Calculated properties

## NiAs-type manganese antimonide
SevenNet-0 (machine-learned potential) results
E_form: -0.03 eV atom⁻¹
observed: formation enthalpy -50 kJ/mol (298 K, thermochemical tables)

## magnesium cadmium zinc sulfide (MgCdZn2S4) (R3m)
PET-OMAD-S (machine-learned potential) results
polycrystalline shear modulus in the Voigt-Reuss-Hill approximation: 23.13 GPa
E_VRH: 62.04 GPa
elastic constant C11: 96.82 GPa
elastic constant C12: 49.66 GPa
elastic constant C13: 44.87 GPa
elastic constant C33: 115.5 GPa

## tantalum tungsten molybdenum sulfide (TaWMoS6) (Cm)
r2SCAN+rVV10 results
theoretical bandgap energy: 0.00 eV

## B4N3P (P3m1), (11-20) face, 4.0 Å thick film
PET-MAD-S 1.6 (machine-learned potential) results
E_surf: 1.02 J m-2

## TiMo3CN (Imm2)
DFT-PBEsol results
density of states N(E) averaged over approximately EF ± 0.2 eV: 0.477 states/eV per atom

## tin zirconium fluoride (SnZrF6) (P2/c)
rev-vdW-DF2 results
lattice parameter a: 6.616 Å
b: 5.182 Å
cell parameter along the c axis: 7.438 Å
theoretical density: 4.890 g/cm^3
average nearest-neighbor distance ⟨dNN⟩: 2.103 Å
∠(a, c) of the conventional cell: 120.4 deg
observed: a = 6.612, b = 5.25 Å (295 K, X-ray diffraction, on the paper's own axes); SnZrF6 (phase not stated): density 4.21 g/cm³ (298 K)

## zirconium molybdenum telluride (ZrMo3Te8) (Pm), Bi incorporated on the Te sublattice (BiTe) (site 3 of 8), 1 out of 16
DFT (LDA) results
density of states N(E) averaged over approximately EF ± 0.4 eV: 0.520 states/eV per atom

## lithium thiogallate (I-42d)
WC results
electron effective mass: 0.33 m0

## cadmium metastannate (C2/m)
DFT-PBEsol results
electron effective mass: 0.20 m0

## YScSi2O7 (C2)
MACE-MPA-0 (machine-learned potential) results
volume per atom: 12.5 A^3/atom

## Rb2CaSnCl5Br (Amm2)
DFT-PBEsol results
remark: doubtful
electron effective mass: 0.46 m0

## zirconium niobium nitride (Zr2NbN3) (P-3m1), (10-10) face, 5.5 Å thick film
DFT-PBE results
density of states N(E) averaged over approximately EF ± 0.2 eV: 0.621 states/eV per atom

## tetradymite (Bi2Te2S), free-standing 2D crystal, 1-layer
HSEsol results
theoretical minimum direct band gap: 1.688 eV
observed: bulk Bi2Te2S (R-3m): band gap 0.22 eV (polycrystal, from the Seebeck coefficient against temperature)

## tantalum pentoxide (Pmmn), (0 1 0) face, 13.0 Å thick film
DFT-PBEsol results
ionization potential (IP): 5.64 eV

## scandium gallium aluminum nitride (ScGaAlN3) (P3m1)
B3LYP results
theoretical max. energy gap near EF: 4.234 eV
theoretical highest occupied to lowest unoccupied eigenvalue gap: 4.234 eV

## CsCl-type ruthenium aluminide, neutral H interstitial (H_i), calculated in a cell of 32 atoms
DFT-PBEsol results
density of states N(E) averaged over approximately EF ± 0.4 eV: 0.677 states/eV per atom

## CdO (Fm-3m), (001) surface, 4.7 Å film
DFT-r2SCAN results
ionization potential (IP): 5.01 eV

## Ca3CdC4O12 (P-1)
mBJ results
remark: doubtful
electron effective mass: 2.22 m0

## B1 lead selenide, neutral Se monovacancy (VSe), calculated in a cell of 32 atoms
DFT-PBEsol results
remark: doubtful: the moment doesn't fit the electron count, so bands are partly filled on this k-mesh
total spin magnetic moment of the cell: 0.750 Bohr magnetons
largest atomic spin magnetic moment: 0.116 Bohr magnetons

## Si3CGe2 (I-4m2), (1 0 0) face, 3.6 Å thick film
DFT-PBEsol results
E_surf: 0.90 J m-2

## SnPt2S3Se3, neutral Se monovacancy (VSe) (site 3 of 3) in a sheet, calculated in a cell of 27 atoms
DFT-r2SCAN results
ionization potential (IP): 5.51 eV

## BaSr4Al9 (R-3m)
PET-MAD-S 1.6 (machine-learned potential) results
polycrystalline shear modulus in the Voigt-Reuss-Hill approximation: 33.37 GPa
E_VRH: 79.74 GPa
elastic constant C11: 87.40 GPa
elastic constant C12: 19.87 GPa
elastic constant C13: 22.86 GPa
elastic constant C33: 85.76 GPa

## BiSbSeTe2, neutral Te antisite on the Se site (TeSe) in a sheet, calculated in a cell of 35 atoms
DFT-HSE06 results
remark: doubtful
ionization potential (IP): 5.58 eV

## tin zinc oxide (Sn3ZnO4) (Pmm2)
DFT-PBEsol results
electron effective mass: 0.48 m0

## Al2PAs (Pmn2_1)
DFT-PBE results
theoretical max. energy gap near EF: 1.458 eV
theoretical highest occupied to lowest unoccupied eigenvalue gap: 1.458 eV

## pilsenite (Bi4Te3) (R-3m), (11-20) face, 6.7 Å thick film
PBE+D3 results
work function φ: 4.24 eV

## Mo3S4Se2, free-standing 2D crystal
RPBE results
ionization potential (IP): 5.54 eV

## In3Al2NAs4 (R3m), (0 1 0) face, 6.0 Å thick film
DFT-PBEsol results
average nearest-neighbor distance ⟨dNN⟩: 2.386 Å
distance between the top and bottom atomic planes of the slab: 4.929 Å
minimum interatomic distance: 2.082 Å

## iron niobium selenide (FeNbSe4) (P-6m2), neutral Se monovacancy (VSe) (next to 3 Nb), calculated in a cell of 24 atoms
PBE+D3(BJ) results
average outward displacement of the defect's nearest neighbors: 0.145 Å
largest displacement magnitude among host-lattice atoms: 0.259 Å

## Sr2CuO2I2, La incorporated on the Sr sublattice (LaSr) in a sheet, 25% La doping
DFT-r2SCAN results
density of states N(E) averaged over approximately EF ± 0.4 eV: 0.092 states/eV per atom

## sodium silver selenide (NaAgSe) (P4/nmm), neutral Ag antisite on the Na site (AgNa), calculated in a cell of 24 atoms
DFT-PBEsol results
theoretical highest occupied to lowest unoccupied eigenvalue gap: 0.000 eV

## NiFe (P4/nmm), (100) surface, 7.5 Å film
EAM (force field) results
E_surf: 1.98 J m-2